| formula | symmetry | case | method | volume per atom [Å3/atom] | observed |
|---|---|---|---|---|---|
| CuFeInO4 | P21/m | - | r2SCAN+U | 11.7 | - |
| Cr3ReO8 | P-3m1 | - | hybrid DFT (HSE06) | 10.1 | - |
| Ba4TiIr2O12 | R-3m | - | DFT (r2SCAN) | 13.6 | - |
| MgMnSn | F-43m | - | DFT (r2SCAN) | 24.1 | - |
| Dy2PdGeO6 | P21/m | - | DFT (r2SCAN) | 13.1 | - |
| Y2MoO5(O2) | P2_1/c, monoclinic | - | r2SCAN+rVV10 | 12.0 | - |
| CsPbH3 | Pm-3m | - | r2SCAN+rVV10 | 19.5 | - |
| Hf3In2Ga | Cmcm, orthorhombic | - | DFT (r2SCAN) | 20.4 | - |
| CuCo2O4 | I4_1/amd, tetragonal | - | hybrid DFT (HSE06) | 9.2 | - |
| Ba3O2(O2) | C2/m | - | DFT (r2SCAN) | 19.5 | - |
| AgAl3As2Se2 | P-4m2, tetragonal | - | DFT (r2SCAN) | 23.8 | - |
| CuFeSi2N4 | Pc | - | r2SCAN+rVV10 | 10.1 | - |
| CaZr5C3 | P21/m | - | DFT (r2SCAN) | 18.9 | - |
| Ge2SiS6 | I2_12_12_1, orthorhombic | - | r2SCAN+rVV10 | 22.8 | - |
| Ba3MoN3 | P6_3/m, hexagonal | - | DFT (r2SCAN) | 24.6 | - |
| HfTi2O5 | Cc | - | r2SCAN+U | 11.4 | - |
| Ti17CrO3 | R3m, rhombohedral | - | DFT (PBEsol) | 14.6 | - |
| Mo2Mn3Si | P6_3/mmc, hexagonal | - | DFT (r2SCAN) | 13.0 | - |
| SnIr2O7 | Cmc21 | - | r2SCAN+rVV10 | 11.5 | - |
| Y2TiN2 | C2 | - | DFT (r2SCAN) | 15.6 | - |
| Nb2PdSn2 | Pmna, orthorhombic | - | DFT (r2SCAN) | 19.7 | - |
| TiIr3 | R-3m, rhombohedral | - | DFT (r2SCAN) | 14.5 | TiIr3 (Pm-3m): volume 14.21 Å³/atom (diffraction) |
| LaGeO2(PO4) | P-1, triclinic | NSP calculation | r2SCAN+rVV10 | 11.2 | - |
| ScAlTiO5 | Pnma, orthorhombic | - | DFT (r2SCAN) | 11.4 | - |
| Au2O in the cuprite structure | - | - | r2SCAN+U | 17.6 | - |
| LaFe4Si2 | I4/mmm, tetragonal | - | DFT (r2SCAN) | 14.6 | - |
| NbSiO4 | I4/mcm | - | DFT (r2SCAN) | 9.4 | - |
| MgSi2Se5 | I-42d, tetragonal | - | r2SCAN+rVV10 | 25.9 | - |
| Bi2WTe5 | P-1, triclinic | - | r2SCAN+rVV10 | 32.3 | - |
| Pt2GaB2 | Pmmn | - | DFT (r2SCAN) | 12.4 | - |
| ZrTa2O6 | P4_2/mnm, tetragonal | - | hybrid DFT (HSE06) | 12.1 | - |
| BiCd3Br3 | Pm | - | r2SCAN+rVV10 | 33.7 | - |